{"compound": "BaCdOPo", "space_group": "P63mc", "system": "+2.25% biaxial strain in the (10-10) plane", "method": "vdW-DF2", "volume [Å³/atom]": 33.5}
{"compound": "Ir2Si", "space_group": "P-62m", "method": "revTPSS", "remark": "doubtful: it includes the strain energy of another functional's geometry", "formation energy [eV/atom]": -0.37}
{"compound": "LaHI2", "space_group": "R3m", "method": "HSE06+D3", "remark": "without LO-TO splitting", "highest zone-center phonon frequency [cm-1]": 887}
{"compound": "NbMoSe3Te", "space_group": "P3m1", "method": "TM", "remark": "doubtful: a missing or small moment may come from starting with too little spin, or none", "net magnetic moment [μB/atom]": 0.00}
{"compound": "ordered Sr0.5Ca0.5I2", "space_group": "Cmmm", "method": "G0W0+BSE", "binding energy of the lowest direct exciton [eV]": 0.632, "refractive index at 589 nm with excitons": 1.901}
{"compound": "NbHfTaC3", "space_group": "Imm2", "method": "MS-B86bl", "formation energy [eV/atom]": -0.74}
{"compound": "Li5PO", "space_group": "P4/mmm", "method": "HSE06", "calculated band gap [eV]": 1.27}
{"compound": "ordered Mg0.6Zn0.4S0.6Se0.4", "space_group": "R3m", "system": "uniaxial strain ε = -0.75% along [1-100]", "method": "PBEsol", "energy relative to the unstrained cell [meV/atom]": 0.244, "uniaxial stress, positive in tension [GPa]": -0.461}
{"compound": "KSnAs", "space_group": "R3m", "method": "PBEsol", "mean electron effective mass [m_e]": 0.08}
{"compound": "Zr3TiN4", "space_group": "Pmm2", "method": "r2SCAN", "phonon-limited resistivity at 300 K [μΩ cm]": 25.3}
{"compound": "BaClBr", "space_group": "Pnma", "method": "r2SCAN+D3(BJ)", "remark": "without LO-TO splitting", "highest zone-center phonon frequency [cm-1]": 165}
{"compound": "Nb2AuC", "space_group": "P63/mmc", "method": "HISS", "calculated band gap [eV]": 0.00}
{"compound": "YTeF", "space_group": "C2/m", "method": "PET-MAD-S 1.6 (machine-learned potential)", "volume [Å³/atom]": 24.5}
{"compound": "WMo2STe5", "space_group": "Cm", "method": "rVV10", "calculated band gap [eV]": 0.69}
{"compound": "TiTaPd2Si2", "space_group": "Amm2", "method": "r2SCAN", "remark": "without LO-TO splitting", "highest zone-center phonon frequency [cm-1]": 321}
{"compound": "AlB2-type yttrium diboride", "method": "r2SCAN+SOC", "volume [Å³/atom]": 12.1, "lab value": "volume = 12.12 Å³/atom (diffraction)"}
{"compound": "HgSnAs2", "space_group": "I-42d", "method": "LDA", "remark": "doubtful: it includes the strain energy of another functional's geometry", "formation energy [eV/atom]": 0.00}
{"compound": "PbGe5", "space_group": "Imm2", "method": "PBEsol", "remark": "without LO-TO splitting", "highest zone-center phonon frequency [cm-1]": 270}
{"compound": "ZrVC", "space_group": "I-42d", "method": "HSE12s", "density of states within about 0.4 eV of the Fermi level [states/eV per atom]": 0.454}
{"compound": "ordered In0.4Ga0.6P0.8As0.2", "space_group": "R3m", "method": "PET-OMat-S (machine-learned potential)", "elastic constant C44 [GPa]": 32.09, "Poisson's ratio (Hill average)": 0.259, "Vickers hardness (empirical estimate) [GPa]": 5.470, "longitudinal speed of sound in a polycrystal [km/s]": 4.986, "transverse speed of sound in a polycrystal [km/s]": 2.844, "elastic Debye temperature [K]": 327.9}
{"compound": "ordered TiGe0.25Si1.75", "space_group": "P4mm", "system": "lattice parameters set to W4GeSi7 values", "method": "r2SCAN", "mean distance to the nearest neighbour [Å]": 2.591, "mean distance from the Ti site to its 10 nearest neighbours [Å]": 2.630}
{"compound": "ZnIn2S2Se2", "space_group": "P1", "system": "external pressure of 2 GPa", "method": "PET-OMat-S+D3(BJ) (machine-learned potential)", "volume [Å³/atom]": 23.9}
{"compound": "SrHOI", "space_group": "P63mc", "system": "-3% biaxial strain in the (0001) plane", "method": "LDA", "calculated band gap [eV]": 3.29}
{"compound": "Ta2WRu2", "space_group": "I4mm", "method": "r2SCAN", "formation energy [eV/atom]": -0.11}